{"formula": "rhombohedral InGaN₂", "sg": "R3m", "xc": "GGA-PBE", "cell length a [angstrom]": 3.394, "c [angstrom]": 16.73, "D_calc [g/cm3]": 6.343, "mean nearest-neighbour (NN) spacing [angstrom]": 2.017, "d_min(Ga–first shell) [angstrom]": 1.942, "first-shell Ga bond distance (max.) [angstrom]": 2.051}
{"formula": "KAlMo2O8", "sg": "P-3m1", "case": "-1.2% biaxial strain in the (0001) plane", "xc": "PET-OMat-S (machine-learned potential)", "energy difference ΔE with respect to the unstrained lattice [meV atom⁻¹]": 2.405, "⟨σ∥⟩ (tension positive) [GPa]": -1.931}
{"formula": "Rb3Sr", "sg": "Pm-3m", "xc": "MACE-MPA-0 (machine-learned potential)", "bulk elastic modulus [GPa]": 3}
{"formula": "skutterudite-type NiP₃", "xc": "GGA-PBEsol", "near-Fermi-level density of states (DOS, window half-width ≈ 0.4 eV) [states/eV per atom]": 0.414}
{"formula": "anti-La2O3-type Mg₃Sb₂", "xc": "r2SCAN0", "calculated smallest valence-to-conduction band gap at the same k-point [eV]": 2.772}
{"formula": "rhombohedral BiFeO₃", "sg": "R3c", "case": "biaxial ε∥ = -0.5%, (0001) plane", "xc": "GGA-PBEsol", "remark": "not the ground state", "near-Fermi-level density of states (DOS, window half-width ≈ 0.2 eV) [states/eV per atom]": 0.599, "spin polarization near EF [%]": -64.41, "maximum local spin moment [Bohr magnetons]": 2.764, "energy difference ΔE with respect to the unstrained lattice [meV atom⁻¹]": 0.600, "⟨σ∥⟩ (tension positive) [GPa]": -1.362, "measured": "BiFeO3 (R3c): ordered moment 3.9 μB (for Fe, give or take 0.2, including the spin that spreads onto neighbouring oxygen, at 5 K, by inelastic neutron scattering, on a single crystal)"}
{"formula": "Sc3GaC", "sg": "Pm-3m", "xc": "PET-OMat-S (machine-learned potential)", "longitudinal wave speed cL in a polycrystal [km s⁻¹]": 7.232, "transverse acoustic velocity vT in polycrystalline form [km s⁻¹]": 4.554, "θD^el [K]": 569.1}
{"formula": "tetragonal ZrTiO₄", "sg": "P4̄m2", "xc": "GW (G0W0 from PBE)", "calculated band gap [eV]": 3.84, "measured": "ZrTiO4 (alloy, Pbcn): band gap 3.65 eV (diffuse reflectance at room temperature)"}
{"formula": "Li3FeNi4O8", "sg": "C2/m", "xc": "PBE+U", "magnetization M [Bohr magnetons per atom]": 0.69}
{"formula": "MgP₂TiS₆", "case": "freestanding sheet", "xc": "GGA-PBE", "remark": "not the ground state; doubtful", "E_vac − EF [eV]": 4.43}
{"formula": "Heusler TiNi₂Al", "xc": "GGA-PBEsol", "formation energy from the elements [eV atom⁻¹]": -0.64}
{"formula": "tetragonal Rb₂InAlSe₄", "sg": "I4̄2m", "xc": "GGA-PBEsol", "lowest zone-center optical phonon frequency (negative if imaginary) [cm⁻¹]": 58.74, "orientationally averaged electronic relative permittivity εr,∞": 5.341}
{"formula": "orthorhombic SnSSe", "sg": "Imma", "xc": "PET-OMat-S (machine-learned potential)", "cell volume per atom [Å^3/atom]": 26.0}
{"formula": "orthorhombic CoPd₃Ge₂", "sg": "Amm2", "xc": "PET-OMat-S (machine-learned potential)", "bulk elastic modulus [GPa]": 130}
{"formula": "FeSi-type RhSn", "case": "+1% axial strain along [110] at fixed cross-section", "xc": "r²SCAN", "remark": "doubtful", "near-Fermi-level density of states (DOS, window half-width ≈ 0.2 eV) [states/eV per atom]": 0.233}
{"formula": "MnBi₂Se₄", "case": "freestanding sheet", "xc": "r²SCAN", "calculated band gap [eV]": 0.99}